Computed values

crystal & space group & system & observed & functional & average electron effective mass [m₀] \\
\hline
zinc-blende CdSe & F-43m & +2.4% biaxial strain in the (110) plane & CdSe (F-43m): electron mass 0.119 m_e (film, doped, 10.5 nm, 4.2 K, cyclotron resonance) & DFT-HSE06 & 0.11 \\